Simulation summary

In the lab, ZnSiO3 (C2/c) shows a volume of 11.05 Å³/atom (diffraction).
Q: What does rigid-ion Morse (force field) give for ZnSiO3 [C2/m] (remark: doubtful: it relaxed to a cell whose proportions differ from the given one's by over 8%)?
A: The atomic volume is 10.8 Å³ per atom.

Q: What does GFN1-xTB (tight binding) give for In8PAs7 [I-42m] (+0.75% biaxial strain in the (110) plane)?
A: The atomic volume is 28.1 Å³ per atom.

Q: What does CHGNet 0.3.0+D3(BJ) (machine-learned potential) give for LuLiCs2Cl6 [R-3m] (-1.2% uniaxial strain along [11-20])?
A: The atomic volume is 28.2 Å³ per atom.

Q: What does vdW-DF-cx give for Pd2AuAg [C2/m]?
A: The atomic volume is 15.8 Å³ per atom.

Q: What does DFT (PBE) give for AlGa5N5P [Cm]?
A: The atomic volume is 12.9 Å³ per atom.

Task: estimate the DFT (PBEsol) result for SnPbTe2 [P4/mmm] (+2.4% uniaxial strain along [001]).
Answer: atomic volume 33.1 Å³ per atom

In experiments on unstrained PtSi (Pnma), the volume is 14.79 Å³/atom (diffraction).
Task: estimate the DFT (PBE) result for orthorhombic PtSi [Pnma] (+1.5% biaxial strain in the (001) plane).
Answer: atomic volume 15.6 Å³ per atom

Experiment gives unstrained NbLaO4 (C2/c) a volume of 13.85 Å³/atom (diffraction).
Q: What does DFT (PBEsol) give for tetragonal NbLaO4 (+1.5% biaxial strain in the (001) plane)?
A: The atomic volume is 14.1 Å³ per atom.

Q: What does DFT (PBEsol) give for In2Ag2Si [Cm]?
A: The atomic volume is 19.5 Å³ per atom.

Task: estimate the r2SCAN meta-GGA result for In7Cu2Ag2Au [P2].
Answer: atomic volume 20.5 Å³ per atom

Measurements on unstrained V2ZnO4 (Fd-3m) find a volume of 10.62 Å³/atom (diffraction).
Task: estimate the PET-OMat-S (machine-learned potential) result for tetragonal spinel V2ZnO4 (+1.2% uniaxial strain along [110]).
Answer: atomic volume 11.3 Å³ per atom

Q: What does r2SCAN meta-GGA give for HgCdTe2 [P3m1] (-1% uniaxial strain along [11-20])?
A: The atomic volume is 35.3 Å³ per atom.

Task: estimate the DFT (PBEsol) result for FeCrB8 [P2/m] (-1.5% uniaxial strain along [100]).
Answer: atomic volume 7.1 Å³ per atom

Task: estimate the AM05 result for WZrN2 [P4/mmm].
Answer: atomic volume 10.7 Å³ per atom

Task: estimate the optB88-vdW result for ReSeTe [Pm].
Answer: atomic volume 24.0 Å³ per atom

Q: What does DFT (PBEsol) give for HfCdAs2O8 [I-4m2] (-1.6% biaxial strain in the (001) plane)?
A: The atomic volume is 11.9 Å³ per atom.

Task: estimate the DFT (PBE) result for Ni2LaGe2 [I4/mmm].
Answer: atomic volume 17.6 Å³ per atom

When GeSe (Pnma) is measured, the volume is 22.91 Å³/atom (diffraction).
Q: What does DFT-LDA give for alpha-GeSe [Pnma]?
A: The atomic volume is 21.4 Å³ per atom.

Task: estimate the PET-OMat-S (machine-learned potential) result for PdCoSi4 [R-3m].
Answer: atomic volume 14.5 Å³ per atom

Q: What does DFT (PBE) give for AuCuV2S4 [P-6m2]?
A: The atomic volume is 16.7 Å³ per atom.

Task: estimate the rigid-ion Morse (force field) result for Zn3Mg2O5 [R-3m] (at 9 GPa).
Answer: atomic volume 8.8 Å³ per atom

Q: What does PET-OMat-S (machine-learned potential) give for InH2F [P4/mmm]?
A: The atomic volume is 15.6 Å³ per atom.

Task: estimate the rev-vdW-DF2 result for SnPt2S6 [P-3m1].
Answer: atomic volume 19.8 Å³ per atom

Q: What does PET-MAD-S 1.6 (machine-learned potential) give for L11 CuNi (at 4 GPa)?
A: The atomic volume is 10.6 Å³ per atom.

Task: estimate the DFT (PBE) result for SnSi3Ge4 [Cm].
Answer: atomic volume 23.8 Å³ per atom

Task: estimate the PET-MAD-S 1.6 (machine-learned potential) result for MoC [F-43m].
Answer: atomic volume 12.8 Å³ per atom

Q: What does PET-OMAD-S (machine-learned potential) give for Zr2CN [P4/mmm] (P4/mmm order with 67% unlike pairs)?
A: The atomic volume is 12.2 Å³ per atom.

Task: estimate the SevenNet-0 (machine-learned potential) result for Ga2PSb [P-4m2] (P-4m2 order with 33% unlike pairs).
Answer: atomic volume 24.8 Å³ per atom

Q: What does r²SCAN+rVV10 give for WMoSe4 [P-6m2] (+1.2% biaxial strain in the (0001) plane)?
A: The atomic volume is 21.1 Å³ per atom.

Q: What does PET-OMAD-S (machine-learned potential) give for Ca2Ni6P5 [I4/mmm]?
A: The atomic volume is 13.3 Å³ per atom.

Q: What does r2SCAN meta-GGA give for TaTi2KO6 [P4mm] (at 5 GPa) (remark: not the ground state)?
A: The atomic volume is 12.0 Å³ per atom.

Q: What does vdW-DF give for GaAl2P2N [Imm2]?
A: The atomic volume is 17.9 Å³ per atom.